First-principles data

crystal	space group	system	measured	method	remark	result
W$_{2}$TeSe$_{3}$	-	ultrathin sheet	-	DFT-PBE	-	directionally averaged hole effective mass (harmonic mean) 0.474 m_0
scandium indium nitride (ScInN$_{2}$)	Cm	-	-	DFT-PBE	-	lattice parameter a 12.64 angstrom; lattice parameter b 3.573 angstrom; length of lattice vector c 6.158 angstrom; mass per unit volume 5.103 g/cc; mean nearest-neighbour distance 2.129 angstrom; ∠(a, c) of the conventional cell 118.5 deg
hafnium tin platinum sulfide (Hf$_{2}$SnPtS$_{8}$)	P2/m	-0.8% [100] uniaxial strain	-	PBE+D3(BJ)	-	calculated minimum direct energy gap 0.744 eV
barium molybdenum oxide (BaMoO$_{3}$)	Pm$\bar{3}$m	at the lattice parameters of BaBiO$_{3}$	-	RPBE	-	DOS near E$_{F}$ (about ±0.2 eV) 0.660 states/eV per atom
W$_{3}$TaS$_{4}$Se$_{4}$	P3m1	(0001) plane strained biaxially by +0.8%	-	PBE+D3(BJ)	-	lattice strain Δd/d$_{0}$ of the (0001) planes -0.254 %
Fe$_{2}$AsSb	Amm2	(001) plane strained biaxially by +2%	-	DFT-PBEsol	-	magnetic moment per atom 0.6 μ_B/atom
AlB3N4	Imm2	at 3 GPa	-	r2SCAN+rVV10	-	calculated band gap E$_{g}$ 2.6 eV
Pt$_{2}$Pd$_{2}$GeSi	Cm	-1.2% [010] uniaxial strain	-	PET-MAD-S 1.6 (machine-learned potential)	-	atomic volume 16 Å³ per atom
PtAu	P-6m2	+0.5% uniaxial strain along [0001]	-	DFT-r2SCAN	-	lattice parameter a 2.799 angstrom; length of lattice vector c 4.853 angstrom; mass per unit volume 19.77 g/cc; mean nearest-neighbour distance 2.799 angstrom; shortest Au nearest-neighbour distance 2.799 angstrom; distance from Au to its farthest first-shell neighbor 2.915 angstrom
BaPbSn2O6	P4/mmm	-	-	DFT-PBEsol	-	atomic volume 14 Å³ per atom
lithium silver iron telluride (LiAgFeTe$_{2}$)	C2/m	-	-	PET-OMat-S (machine-learned potential)	not the ground state	ΔE$_{f}$ 0.0 eV atom⁻¹
indium gallium oxide (In$_{3}$GaO$_{6}$)	R3	(0001) plane strained biaxially by +1.5%	-	DFT-PBEsol	-	atomic volume 12 Å³ per atom
Fe$_{3}$CoPd$_{8}$ intermetallic	P2/m	-	-	PET-OMat-S (machine-learned potential)	-	atomic volume 14 Å³ per atom
molybdenum cobalt silicide (MoCoSi)	F$\bar{4}$3m	(001) plane strained biaxially by -3%	-	PET-OMat-S (machine-learned potential)	-	atomic volume 14 Å³ per atom
copper bismuth fluoride (CuBiF$_{4}$)	R$\bar{3}$m	-	-	DFT (LDA)	doubtful	directionally averaged hole effective mass (harmonic mean) 5.272 m_0
lutetium iron germanide (LuFe$_{6}$Ge$_{6}$)	P6/mmm	-	-	DFT-PBE	-	ΔE$_{f}$ -0.3 eV atom⁻¹
AgGeAs	P4$_{2}$/mmc	-	-	DFT-PBEsol	-	ΔE$_{f}$ 0.3 eV atom⁻¹
PdPtAu$_{2}$ intermetallic	P$\bar{6}$m2	-	-	DFT-PBE	-	DOS near E$_{F}$ (about ±0.2 eV) 0.578 states/eV per atom; Fermi velocity averaged over the Fermi surface 6.072 10⁵ m/s
HfHgGa intermetallic	P$\bar{6}$m2	-	-	DFT-PBE	-	mass per unit volume 12.74 g/cc; mean nearest-neighbour distance 2.803 angstrom; lattice parameter a 4.598 angstrom; length of lattice vector c 3.194 angstrom; average distance from the Hg site to its 3 nearest neighbors 2.655 angstrom
SnGe$_{2}$Si$_{3}$N$_{8}$	Pm	(010) plane strained biaxially by +2.4%	-	DFT-PBE	-	total (electronic + ionic) dielectric constant 10
ScInAl2O6	P-3m1	+1% uniaxial strain along [11-20]	-	DFT-PBEsol	-	lattice parameter a 3.240 angstrom; length of lattice vector c 11.66 angstrom; mass per unit volume 4.819 g/cc; mean nearest-neighbour distance 1.922 angstrom; shortest Al nearest-neighbour distance 1.856 angstrom; distance from Al to its farthest first-shell neighbor 1.885 angstrom
α-tin	-	-	Debye temperature = 210 K (gray); Sn (I41/amd): transverse speed of sound = 1.67 km/s (298 K); Sn (bct, I41/amd): Vickers hardness = 5 kgf/mm² (annealed); Sn (white, I41/amd): longitudinal speed of sound = 3.3 km/s (298 K)	DFT (LDA)	-	empirical Vickers hardness estimate 4.185 GPa; longitudinal wave velocity of the polycrystalline aggregate 3.717 km/s; polycrystalline shear wave velocity 2.153 km/s; Θ$_{D}$ (elastic) 221.9 K
cesium hexafluoroantimonate	R$\bar{3}$	-	-	MS2	-	calculated minimum direct energy gap 5.892 eV
GaAl2InN4	Pmm2	-	-	PBE+D3(BJ)	-	atomic volume 13 Å³ per atom
NbMoReWS8	Pmm2	+2% biaxial strain in the (010) plane	-	r2SCAN+D3(BJ)	-	DOS near E$_{F}$ (about ±0.4 eV) 0.303 states/eV per atom; total energy per atom referenced to zero strain 10.88 meV per atom; half-trace of the in-plane stress tensor (compression negative) 4.957 GPa
titanium oxydifluoride	P4/mmm	-	-	DFT-PBE	-	calculated minimum direct energy gap 2.228 eV
PbHgO2	Pmma	-	-	vdW-DF-cx	doubtful: it relaxed to a cell whose proportions differ from the given one's by over 8%	atomic volume 16 Å³ per atom
gallium aluminum sulfide (GaAlS$_{3}$)	Cm	at the lattice parameters of GaAlSe$_{3}$	-	HSE06@PBE	-	calculated minimum direct energy gap 1.240 eV
lead aluminum tin oxide (PbAl$_{2}$SnO$_{6}$)	P4/mmm	-	-	DFT-PBE	-	C$_{33}$ 290.6 GPa; C$_{44}$ 4.90 GPa
cuprous sulfide	I4$_{1}$/amd	(001) plane strained biaxially by +0.75%	-	PET-MAD-S 1.6 (machine-learned potential)	-	total energy per atom referenced to zero strain 0.444 meV per atom; half-trace of the in-plane stress tensor (compression negative) 0.636 GPa
L12 Ni$_{3}$Mn	-	-	volume = 11.60 Å³/atom (diffraction)	PW91	-	atomic volume 11 Å³ per atom
WMo	R-3m	on the lattice of NbMo	-	DFT-PBE	-	DOS near E$_{F}$ (about ±0.2 eV) 0.771 states/eV per atom